DFT results

Sc₃CuAl₃Si₂ (No. 189) | DFT-r2SCAN | volume 16.7 A^3/atom
zinc sulfide (No. 156), (101̄0) plane strained biaxially by -0.5% | PET-OMAD-S+D3(BJ) (machine-learned potential) | volume 18.6 A^3/atom [experimental value: unstrained ZnS (P63mc): volume = 19.81 Å³/atom (diffraction)]
InAl₄AsSb₄ (No. 160), under uniaxial strain of -1.5% in the [112̄0] direction | CHGNet 0.3.0 (machine-learned potential) | volume 29.5 A^3/atom
CdHgSTe (No. 8) | BEEF-vdW | volume 32.2 A^3/atom
LiAlI4 (I-4) | PET-OMat-S (machine-learned potential) | volume 44.9 A^3/atom
MgNi₂P₂ (No. 69) | DFT (LDA) | volume 12.8 A^3/atom
SrB₂PtO₆ (No. 148), (112̄0) plane strained biaxially by +3% | PET-MAD-S 1.6 (machine-learned potential) | volume 12.0 A^3/atom
PdNi2AgSn2 (Cmmm), +1.6% biaxial strain in the (100) plane | HSE12s | volume 17.9 A^3/atom
IrWO₅ (No. 38) | rMS-RPBEl | volume 13.3 A^3/atom
In₃Ga₅P₂As₆ (No. 160), (0001) plane strained biaxially by +1.6% | DFT-PBEsol | volume 24.6 A^3/atom
Ga₂InSb₂ (No. 164) | r2SCAN+SOC | volume 27.5 A^3/atom
potassium cyanamide (No. 12) | PET-OMat-S (machine-learned potential) | volume 18.8 A^3/atom
BaW₂Se₆ (No. 12) | HISS+SOC | volume 28.4 A^3/atom
Sc₂SbS (No. 187) | DFT-PBEsol | volume 21.1 A^3/atom
VW₃CN₃ (No. 156) | DFT-PBEsol | volume 9.7 A^3/atom
SrMgZn₂F₈ (No. 65) | DFT-r2SCAN | volume 13.0 A^3/atom